DFT results

At the PBE level, B1 LaN shows a compression modulus of 123 GPa. As measured, LaN (Fm-3m) has a bulk modulus of 135.5 GPa (powder, high-pressure XRD).
According to PBEsol, the silver arsenide Ag3As (P63/mmc, #194) has a compression modulus of 96 GPa.
According to rev-vdW-DF2, PdSeS (Pca21) has a compression modulus of 42 GPa.
At the PBEsol level, NaBi2 intermetallic (Fd-3m, #227) shows a compression modulus of 37 GPa.